Simulation summary

ordered Ge0.25Si0.75 (space group P2/m, No. 10)
functional: DFT (r2SCAN)
remark: without LO-TO splitting
highest Γ-point phonon frequency: 503 cm-1
experiment: Ge0.25Si0.75 (diamond-type random alloy, Fd-3m): highest zone-centre phonon 502 cm⁻¹ (film, 300 K, Raman scattering)

SrSnSe2 (space group R-3m, No. 166)
functional: PET-OMAD-S (machine-learned potential)
remark: without LO-TO splitting
highest Γ-point phonon frequency: 149 cm-1